crystal  space group  case  theory  result  experimental value
trigonal Zn$_3$(AsO$_4$)$_2$  P$\bar{3}$  -  NEVPT2  E(³T_2) of Ni²⁺ 0.86 eV; E(³T_1(F)) of Ni²⁺ 1.50 eV; Ni(II) ³T1(P) d–d band energy 3.16 eV  -
orthorhombic Sc$_3$CoC$_4$  Immm  -  r2SCAN  formation energy -0.54 eV/atom  -
I-Cu$_2$WS$_4$  I$\bar{4}$2m  -  r2SCAN  ρ$_{calc}$ 4.68 g/cc; decomposition energy ΔE$_d$ (compound minus competing phases) 7 meV per atom; crystal binding energy relative to isolated atoms 4.49 eV/atom  -
rhombohedral Au$_3$P$_2$ (10$\bar{1}$1) surface  R$\bar{3}$m  -  r2SCAN  vacuum work function 5.26 eV  -
rhombohedral MgScAlO$_4$  R3m  -  HSE06  calculated direct band gap 6.12 eV  -
orthorhombic Nd$_3$CuAl$_5$  Imma  -  r2SCAN  ρ$_{calc}$ 5.60 g/cc; decomposition energy ΔE$_d$ (compound minus competing phases) 12 meV per atom; DOS at the Fermi level 0.51 per eV per atom  -
orthorhombic CsPb$_2$Cl$_5$  Cmmm  Tl$_{\mathrm{Pb}}$  the study of a defect (r2SCAN+rVV10, against HSE06's band edges, with one trapped carrier's self-interaction removed)  defect formation enthalpy at mid-gap E$_F$ under the growth conditions most favourable to the defect -0.13 eV  -
rhombohedral Pt$_{17}$Ag$_8$Ge$_3$  R32  -  r2SCAN+rVV10  formation energy -0.13 eV/atom  -
Cu3TaTe4  P-43m  -  r2SCAN+D4  ρ$_{calc}$ 7.06 g/cc  -
(Zn, Te)-codoped GaSb (10^19.65 and 10^17.85 cm⁻³, respectively) grown at 525 °C with anion share 1 under a hydrogen partial pressure of 10^−1 bar and post-annealed at 400 °C  -  -  VASP (PBEsol with hybrid band edges)  log₁₀ of the free-hole density n$_h$ in cm⁻³ 19.64; log₁₀ of the concentration of compensating charges in cm⁻³ 17.52; log10 dopant solubility [cm^-3] 20.35; supersaturation of the dopant -0.234 eV  -
triclinic CuMo$_6$S$_8$ (1$\bar{1}$0) surface  P1  -  r2SCAN  surface energy 0.56 J m⁻²  -
Ra2DyNbO6  Fm-3m  -  r2SCAN  ρ$_{calc}$ 8.56 g/cc; decomposition energy ΔE$_d$ (compound minus competing phases) -76 meV per atom  -
cubic Ba$_2$PtTiO$_6$  Fm$\bar{3}$m  -  HSE06  calculated E$_{gap}$ 2.48 eV  -
Ra2ZnAs2  Ibam  -  r2SCAN+rVV10  atomic volume 32.4 Å^3/atom  -
tetragonal LaBiO$_2$Te  I4mm  -  r2SCAN+D4  magnetization M 0.00 μB/atom  -
tetragonal AcGaGe  I4$_1$md  -  PBEsol  magnetization M 0.00 μB/atom  -
Rh3Ga3Ge4  I-42m  -  r2SCAN  formation energy -0.40 eV/atom  -
tetragonal Ta$_5$Ga$_3$  I4/mcm  -  r2SCAN  formation energy -0.33 eV/atom  formation enthalpy = -226.4 kJ/mol (powder, direct synthesis calorimetry at 1373 K)
tetragonal TmNiBC  P4/nmm  -  r2SCAN  atomic volume 11.6 Å^3/atom  -
tetragonal KNaRu$_3$As$_3$  P4mm  -  r2SCAN+rVV10  magnetization M 0.00 μB/atom  -
tetragonal KPtGe$_3$  I4mm  -  r2SCAN+rVV10  formation energy -0.30 eV/atom  -
rhombohedral TiNb$_2$Ru$_5$Ge$_2$  R$\bar{3}$m  -  r2SCAN  ρ$_{calc}$ 10.13 g/cc; decomposition energy ΔE$_d$ (compound minus competing phases) 56 meV per atom; crystal binding energy relative to isolated atoms 6.16 eV/atom; DOS at the Fermi level 0.60 per eV per atom  -
Ba2PdTe  R-3m  -  r2SCAN+rVV10  ρ$_{calc}$ 5.50 g/cc; crystal binding energy relative to isolated atoms 4.06 eV/atom  -
tetragonal Ga$_2$TeS$_2$  I4$_1$md  -  HSE06  calculated direct band gap 3.16 eV  -
monoclinic ScBO$_3$  C2/c  -  GW (G0W0 from r2SCAN)  calculated E$_{gap}$ 7.32 eV  -
trigonal MgSiCl (0001) surface  P$\bar{3}$m1  -  r2SCAN+rVV10  E$_{vac}$ − E$_{VBM}$ 3.47 eV  -
cubic NpSi$_3$  Pm$\bar{3}$m  -  r2SCAN  largest atomic magnetic moment 3.07 μ_B; magnetic polarization J 0.00 T; abs((N_↑ − N_↓)/(N_↑ + N_↓)) at E$_F$ 0.0 %; energy advantage of parallel spin alignment over the best alternative arrangement -280 meV per magnetic atom  -
tetragonal Ba$_2$AgInTe$_4$  I$\bar{4}$2m  -  r2SCAN  formation energy -1.19 eV/atom  -
BiCdO2I  Amm2  -  r2SCAN with spin-orbit coupling  Rashba parameter at the conduction band minimum (r2SCAN) 1.25 eV Å; proportion of conduction band edge spin polarization along one axis, r2SCAN meta-GGA 54 %; overall uniaxial spin fraction at the conduction band minimum in r²SCAN 53 %; valence-band-edge valley splitting calculated with r²SCAN 0.000 meV  -
orthorhombic La$_2$Ru$_2$Al  Cmce  -  r2SCAN  formation energy -0.45 eV/atom  -
rhodium homoepitaxy on the (100) surface at a growth temperature of 680 K and a growth rate of 3 ML/s  -  -  PBE barriers and bonds in kinetic Monte Carlo  log10 of the island density in cm⁻² 12.56; uncovered seed fraction at 1 ML 8.84 %  -
CuTcO4  Fd-3m  -  r2SCAN  magnetization M 0.00 μB/atom  -